Calculated properties

Formula; Symmetry; measured; Theory; Remark; Energy of formation [eV/atom]
CaAl2Si2-type BaCd₂As₂; -; -; PET-OMAD-S (machine-learned potential); -; -0.6
lithium metaphosphate (LiPO₃); R3̄c, rhombohedral; LiPO3 (monoclinic, P2/c): formation enthalpy -1254.8 kJ/mol (298 K); PBE; doubtful: it includes the strain energy of another functional's geometry; -2.1
LaCl3; Fm-3m; LaCl3 (P63/m): formation enthalpy -1071 kJ/mol, or -2.774 eV/atom (298 K, evaluated from experimental literature data); LDA; -; -2.4
V3NbN4; Pm-3m; -; r2SCAN; -; -1.1
Ti₂CGe MAX phase; -; -; PBEsol; -; -0.9
rock-salt strontium monosulfide; -; formation enthalpy -472.4 kJ/mol (298 K); PBE+D3(BJ); -; -2.3
AlGaNAs; Pmm2, orthorhombic; -; PBE; doubtful: it includes the strain energy of another functional's geometry; -0.3
B2 LuIr; Pm-3m; formation enthalpy -171 kJ/mol (298 K, high temperature calorimetry); PET-OMAD-S (machine-learned potential); -; -0.8
zinc-blende CdTe; F-43m; formation enthalpy -92.5 kJ/mol (single crystal, 298 K); PBEsol; -; -0.4
TiCu₂Ga; Fm3̄m, cubic; -; PET-OMAD-S (machine-learned potential); -; -0.3
D019 trititanium aluminide; -; formation enthalpy -96 kJ/mol; r2SCAN; -; -0.3
ZrTaCN; P3m1, trigonal; -; WC; doubtful: it includes the strain energy of another functional's geometry; -1.3